| Formula | Space group | Case | Method | Remark | Result | expt. |
|---|---|---|---|---|---|---|
| SnTe4Ti | P3m1, trigonal | +1.5% biaxial strain in the (0001) plane | r²SCAN+SOC | - | electronic density of states near the Fermi level (within about 0.2 eV) 0.437 states/eV per atom | - |
| Zr3NbC2N2 | P-6m2 | - | PBEsol+DMFT | - | largest lasting magnetic moment of any d shell in the paramagnetic regime 0.066 μ_B; largest unscreened (instantaneous) d-shell local moment 1.653 μ_B; m*/m_band 1.012 | - |
| AuCaSb | P6_3mc, hexagonal | - | PBEsol | - | electronic density of states near the Fermi level (within about 0.2 eV) 0.062 states/eV per atom; modulus of rigidity (Hill average) 32.68 GPa; modulus of elasticity (Hill average) 83.77 GPa; elastic stiffness constant C11 131.9 GPa; elastic stiffness constant C12 72.14 GPa; elastic stiffness constant C13 39.11 GPa | - |
| As2BaCu | Cmcm, orthorhombic | - | HSE06 | - | lowest zone-center optical phonon frequency (negative if imaginary) 66.30 cm-1 | - |
| CuIn2O4 | P4/ncc, tetragonal | - | r²SCAN+D3(BJ)-ATM | not the ground state; doubtful: it includes the strain energy of another functional's geometry | formation energy -1.49 eV/atom | - |
| FeLaO6Ra2 | Fm-3m, cubic | - | HSE06 | not the ground state | formation energy -2.32 eV/atom | - |
| CaCu2GeS2Te2 | Fmm2, orthorhombic | - | GW (G₀W₀@HSE06) | - | calculated smallest direct gap 1.961 eV | - |
| ordered Ge0.5Si0.5O2 | Cmmm, orthorhombic | - | r2SCAN | without LO-TO splitting | highest Γ-point phonon frequency 906 cm-1 | - |
| AuIn2 | P4/mmm, tetragonal | - | PBEsol | - | V/N 22.6 Å3/atom | AuIn2 (Fm-3m): volume 22.91 Å³/atom (diffraction) |
| HgS2Sn | P3m1, trigonal | - | r2SCAN | - | unit cell dimension a 3.656 Å; length of lattice vector c 9.703 Å; ρ_calc 5.670 g cm⁻³; mean nearest-neighbour (NN) spacing 2.844 Å | - |
| CuAl7 | P-1 | - | HSE06 | doubtful: it includes the strain energy of another functional's geometry | formation energy -0.01 eV/atom | - |
| K2NaSbS2Se2 | Fmm2 | - | r2SCAN | - | directionally averaged hole effective mass (harmonic mean) 1.167 m_e; maximum phonon frequency at Γ (simulation cell) 357.6 cm-1 | - |
| ScCu3In2O6 | P-3m1 | - | PBEsol | without LO-TO splitting | highest Γ-point phonon frequency 728 cm-1 | - |
| BaNi2P2 | I4/mmm | - | HSE12 | doubtful: it relaxed to a cell whose proportions differ from the given one's by over 8%; without LO-TO splitting | highest Γ-point phonon frequency 347 cm-1 | - |
| S2Se2SnTi | P-3m1, trigonal | - | rVV10 | - | elastic stiffness constant C44 6.59 GPa; Poisson's ratio from the Hill-averaged bulk and shear moduli 0.291 | - |
| Al2Fe3Mo | P3m1, trigonal | - | MACE-MPA-0 (machine-learned potential) | - | shear sound speed (polycrystalline) 2.968 km s⁻¹; Debye temperature from elastic wave velocities 423.1 K | - |